Calculated properties

According to r²SCAN, chekhovichite (Bi2Te2O5(TeO3)2) (remark: without LO-TO splitting) has a highest phonon wavenumber at q = 0 (without LO–TO splitting) of 770 1/cm.
At the r²SCAN level, K2NiF4-type Ba2SnO4 (remark: without LO-TO splitting) shows a highest phonon wavenumber at q = 0 (without LO–TO splitting) of 605 1/cm.
At the r²SCAN level, columbite-type MgV2O6 (Pbcn) (remark: without LO-TO splitting) shows a highest phonon wavenumber at q = 0 (without LO–TO splitting) of 957 1/cm. In the lab, MgV2O6 (C2/m) shows a highest zone-centre phonon of 925 cm⁻¹ (powder, Raman).
According to r²SCAN, γ-Y2Si2O7 (remark: without LO-TO splitting) has a highest phonon wavenumber at q = 0 (without LO–TO splitting) of 1126 1/cm.